Simulation summary

PBE0@PBE predicts that KMgLaWO6 (space group F-43m, No. 216) has a theoretical minimum direct band gap of 5.362 eV.
MACE-MPA-0 (machine-learned potential) gives ordered Sn0.5Ge0.5O2 (space group Cmmm, No. 65) ([100], [001] shear strain component = +2.25%) a total energy per atom referenced to zero strain of 2.402 meV/atom and a σ_shear of 3.080 GPa.
PET-OMat-S (machine-learned potential) predicts that wurtzite aluminium antimonide (under uniaxial strain of -2.25% in the [0001] direction) has a mean atomic volume of 29.8 A^3/atom. In experiments on unstrained AlSb (F-43m), the volume is 28.86 Å³/atom (diffraction).
WC gives a sheet of ZrSSe a theoretical minimum direct band gap of 1.200 eV.
SevenNet-l3i5 (machine-learned potential) predicts that AlCu (space group P-6m2) (remark: without LO-TO splitting) has a highest Γ-point phonon frequency of 299 1/cm.
SevenNet-0 (machine-learned potential) predicts that WNb2VO8 (space group Pmmm) (remark: doubtful: it relaxed to a cell whose proportions differ from the given one's by over 8%) has a mean atomic volume of 12.2 A^3/atom.
WC predicts that HfNb7N8 (space group Cmmm, No. 65) has a N(E) within ~0.4 eV of EF of 0.435 states/eV per atom.
PET-MAD-S 1.6 (machine-learned potential) predicts that PbZnS2 (space group P3m1, No. 156) (lattice parameters set to HgZnS2 values) (remark: without LO-TO splitting) has a highest Γ-point phonon frequency of 383 1/cm.
PET-OMat-S (machine-learned potential) predicts that La2FeScO6 (space group R-3) (-3% uniaxial strain along [0001]) has a mean atomic volume of 12.5 A^3/atom.
BLYP predicts that chromium monoselenide (CrSe) (space group P63/mmc, No. 194) has a magnetic moment of 0.01 μ_B/atom.
MACE-MPA-0+D3(BJ) (machine-learned potential) predicts that Li2SbNbO6 (space group R-3) has a lowest zone-center optical phonon frequency (negative if imaginary) of 123.8 1/cm.
GFN1-xTB (tight binding) predicts that Co2NiSi6 (space group I4/mmm, No. 139) ((110) plane strained biaxially by -0.8%) has a mean atomic volume of 13.9 A^3/atom.
DFT-PBEsol predicts that RuCoAl (space group I4mm, No. 107) (remark: doubtful: it includes the strain energy of another functional's geometry) has a ΔHf of -0.25 eV atom⁻¹.
DFT-HSE06 gives ZrTi2O6 (space group C2, No. 5) a theoretical Eg of 5.39 eV.
rev-vdW-DF2 predicts that PbZnNCl (space group P3m1) (+1.5% biaxial strain in the (0001) plane) has an electron band mass of 0.37 m0.
MACE-MPA-0 (machine-learned potential) predicts that ordered HgSe0.25Te0.75 (space group R3m, No. 160) ((0001) plane strained biaxially by -4.5%) has a mean atomic volume of 33.5 A^3/atom.
SevenNet-l3i5 (machine-learned potential) gives BaSr2Hf3O9 (space group P-3m1, No. 164) (remark: without LO-TO splitting) a highest Γ-point phonon frequency of 807 1/cm.
DFT-PBE predicts that BaSnO2 (space group P4mm, No. 99) ((001) plane strained biaxially by -0.75%) (remark: doubtful) has a unit-cell edge length a of 4.241 Å and a lattice parameter c of 4.331 Å.
DFT-PBE predicts that hafnium germanate (HfGeO4) (space group Cmmm, No. 65) (remark: doubtful: it includes the strain energy of another functional's geometry) has a ΔHf of -2.44 eV atom⁻¹.
DFT-PBE predicts that MnFe2CoPt2 (space group P2/m) has a crystallographic density Dx of 12.57 g cm⁻³, an avg. NN distance rNN of 2.549 Å, a unit-cell edge length a of 4.497 Å, a b-axis lattice constant of 2.791 Å, a lattice parameter c of 6.544 Å and a conventional unit cell angle β of 97.94 degrees.
DFT-PBE gives CuAl3 (space group Pm-3m, No. 221) a mean atomic volume of 15.2 A^3/atom.
MACE-MPA-0 (machine-learned potential) predicts that Pd3Co5Si8 (space group Cm, No. 8) (under uniaxial strain of +2% in the [100] direction) has a mean atomic volume of 12.8 A^3/atom.
SevenNet-0 (machine-learned potential) gives ordered In0.25Ga0.5Al0.25Sb (space group R3m, No. 160) (under uniaxial strain of -1.5% in the [0001] direction) a total energy per atom referenced to zero strain of 0.999 meV/atom and a uniaxial stress (tension positive) of -0.665 GPa.
SevenNet-l3i5 (machine-learned potential) predicts that GaScBN3 (space group P3m1, No. 156) has a mean atomic volume of 10.8 A^3/atom.
DFT-r2SCAN predicts that NiAs-type vanadium monophosphide (space group P63/mmc, No. 194) (remark: doubtful: a missing or small moment may come from starting with too little spin, or none) has a mean atomic volume of 13.3 A^3/atom. In the lab, it shows a volume of 13.62 Å³/atom (diffraction).
DFT (LDA) predicts that cesium hexachlorobismuthate(III) (Cs3BiCl6) (space group Fm-3m, No. 225) has a mean atomic volume of 38.4 A^3/atom. Experiment gives Cs3BiCl6 (C2/c) a volume of 36.04 Å³/atom (diffraction).
DFT (LDA) predicts that cobalt monoaluminide (CoAl) (space group Pnma, No. 62) has a N(E) within ~0.2 eV of EF of 0.971 states/eV per atom, a spin polarization near the Fermi level of -21.59 % and a largest local magnetic moment (spin contribution) of 0.310 μ_B.
DFT-PBE predicts that La3Ti2N3O4 (space group I-4m2, No. 119) (under uniaxial strain of -0.5% in the [001] direction) has an electron band mass of 0.42 m0.
PET-OMat-S (machine-learned potential) predicts that Co6Ir (space group P-3m1, No. 164) has a ΔHf of 0.04 eV atom⁻¹.
MACE-MPA-0+D3(BJ) (machine-learned potential) predicts that ordered SrHf0.5Zr0.5O3 (space group P4/mmm, No. 123) has a ΔHf of -3.52 eV atom⁻¹.
DFT-PBEsol predicts that TbAg2Ga (space group Fm-3m, No. 225) has a mean atomic volume of 19.1 A^3/atom.
revPBE+D3(BJ) gives zinc-blende InAs (space group F-43m) (-2% biaxial strain in the (001) plane) a total energy per atom referenced to zero strain of 5.081 meV/atom and an average in-plane normal stress (+ tensile, − compressive) of -1.486 GPa.